Calculated properties

We ran r²SCAN on O11 Sc8 in P-1 and found that its theoretical minimum direct energy gap is 0.69 eV.
Measurements on La2O3 (C-form, Ia-3) find an optical gap of 5.6 eV (film, onset of strong absorption, UV absorption edge). When hexagonal lanthanum oxide in P-3m1 is calculated with HSE, the theoretical minimum direct energy gap is 5.42 eV.
We ran HSE06+D3 on Cu1 Sc1 Te2 in P2/m and found that its theoretical minimum direct energy gap is 0.88 eV, its density is 6.25 g/cc and its decomposition energy ΔEd (compound minus competing phases) is 22 meV per atom.
When Ge1 Os1 S1 in Pmn21 is calculated with HSE, the theoretical minimum direct energy gap is 1.49 eV.
When B2 F7 Ga1 in P1 is calculated with HSE, the theoretical minimum direct energy gap is 6.72 eV.
When H2 I2 Lu2 Se1 in Imm2 is calculated with HSE, the theoretical minimum direct energy gap is 2.20 eV.
We ran HSE on Cs1 Cu1 Se3 Th1 in Cmcm and found that its theoretical minimum direct energy gap is 2.60 eV.
When Ac1 B1 O3 in P21/m is calculated with HSE, the theoretical minimum direct energy gap is 6.40 eV.
We ran HSE on Al2 Hf1 Mg1 N4 in R-3m and found that its theoretical minimum direct energy gap is 3.09 eV.
We ran r2SCAN+rVV10 on Ca1 K6 Se3 Te1 in P63mc and found that its theoretical minimum direct energy gap is 2.57 eV.
We ran HSE on Ge3 I5 Te1 Tl1 in Pm and found that its theoretical minimum direct energy gap is 2.05 eV.
When Bi2 Pb5 S8 in P-3m1 is calculated with HSE, the theoretical minimum direct energy gap is 0.93 eV.
When Cd1 S4 Tl2 Zr1 in C2/c is calculated with HSE, the theoretical minimum direct energy gap is 1.47 eV.
When Al1 Br1 S1 in Pnma is calculated with HSE, the theoretical minimum direct energy gap is 3.73 eV.
We ran HSE on TaPtAl in F-43m and found that its theoretical minimum direct energy gap is 1.20 eV and its density is 12.25 g/cc.
In the lab, TeO3 (R-3c) shows a band gap of 3.1 eV (reanalysis of a published diffuse reflectance spectrum) and a density of 5.07 g/cm³. We ran HSE on beta-tellurium trioxide and found that its theoretical minimum direct energy gap is 3.01 eV, its theoretical fundamental gap including spin–orbit effects is 3.01 eV, its density is 6.32 g/cc and its decomposition energy ΔEd (compound minus competing phases) is -15 meV per atom.
When GaAsP2O8 in C2/c is calculated with r²SCAN, the theoretical minimum direct energy gap is 5.06 eV.
We ran HSE on F7 N2 Na1 W2 in Cm and found that its theoretical minimum direct energy gap is 3.89 eV.
In experiments on Cr2S3 (R-3), the band gap is 0.98 eV (powder, UV-Vis absorption). We ran HSE on rhombohedral Cr2S3 in R-3 and found that its theoretical minimum direct energy gap is 1.39 eV.
We ran HSE on Pt1 Se4 Zr1 in P-3m1 and found that its theoretical minimum direct energy gap is 1.26 eV.
Measurements on Cu1 S2 Sc1 (P3m1) find a smallest direct gap of 2.3 eV (optical absorption). We ran HSE on Cu1 S2 Sc1 in P3m1 and found that its theoretical minimum direct energy gap is 2.76 eV, its density is 3.89 g/cc and its decomposition energy ΔEd (compound minus competing phases) is -27 meV per atom.
When Ag1 Ge2 Sb1 Te4 in R3m is calculated with r2SCAN+rVV10, the theoretical minimum direct energy gap is 0.70 eV.
We ran r²SCAN on C2 N2 Pt1 in Amm2 and found that its theoretical minimum direct energy gap is 1.63 eV.
We ran HSE on LiOH in P4/nmm and found that its theoretical minimum direct energy gap is 5.93 eV.
When Cu1 Sc1 Sr1 Te3 in Cmcm is calculated with HSE, the theoretical minimum direct energy gap is 1.21 eV.
We ran HSE on As1 Ba1 Na4 P1 in R3m and found that its theoretical minimum direct energy gap is 1.45 eV.
Experimentally, ZnSb2O6 (P42/mnm) has a band gap of 3.38 eV (tri-rutile, single crystal, optical absorption) and a density of 6.73 g/cm³ (ordoñezite, calculated from X-ray cell). When zinc antimonate in P42/mnm is calculated with HSE, the theoretical minimum direct energy gap is 2.85 eV, the density is 6.62 g/cc and the decomposition energy ΔEd (compound minus competing phases) is -117 meV per atom.
We ran r²SCAN on In3 Nb1 O6 in P312 and found that its theoretical minimum direct energy gap is 2.70 eV.
When ordered Sr0.5Ca0.5S in R-3m is calculated with HSE, the theoretical minimum direct energy gap is 4.11 eV, the density is 3.15 g/cc and the decomposition energy ΔEd (compound minus competing phases) is 12 meV per atom.
We ran HSE on Cl6 Th1 Tl2 in R-3 and found that its theoretical minimum direct energy gap is 5.17 eV.
We ran GGA-PBEsol on sodium hexachlorostannate in R3 and found that its theoretical minimum direct energy gap is 2.91 eV and its theoretical fundamental gap including spin–orbit effects is 2.85 eV.
When Ac1 O2 Rb1 in R-3m is calculated with HSE, the theoretical minimum direct energy gap is 4.63 eV, the density is 6.70 g/cc and the decomposition energy ΔEd (compound minus competing phases) is -105 meV per atom.